When a cubic AlN(110) slab (F-43m, no. 216) (10.9 Å thick film) is calculated with HSE06@PBE, the calculated direct gap Eg,dir is 4.040 eV. As measured, AlN (F-43m) has a smallest direct gap of 5.93 eV (film, spectroscopic ellipsometry).
When the (010) surface of In2Al2BAs5 (Cm) (7.9 Å film) is calculated with HSE06@PBE, the calculated VBM–CBM gap is 1.5 eV.
We ran HSE06@PBE on monoclinic Ga3Al2PSb4 (Cm, no. 8) and found that its calculated VBM–CBM gap is 0.7 eV.
When a neutral Pt(As) center in tetragonal Pt5InAs (P4/mmm, no. 123) (28-atom supercell, referenced to the pure elements) is calculated with PBE, the E_form is 2.1 eV.
We ran PBEsol on a neutral Cd(Zn) center in rhombohedral CdZnSSe (R3m, no. 160) (28-atom supercell) and found that its average displacement of first-nearest-neighbor atoms away from the defect site is 0.153 Å and its maximum atomic displacement in the host lattice is 0.154 Å.
We ran PBEsol on a monoclinic CoPdGe2(100) slab (P21, no. 4) (4.8 Å thick film) and found that its surface energy σ is 1.0 J/m2.
We ran HSE06 on the (110) surface of Cs2PtH3F3 (Fmm2) (9.3 Å film) and found that its conduction band minimum below the vacuum level is 2.4 eV.
When the (11-20) surface of InAlN2 (P3m1) (9.9 Å film) is calculated with PBE+D3(BJ), the conduction band minimum below the vacuum level is 4.2 eV.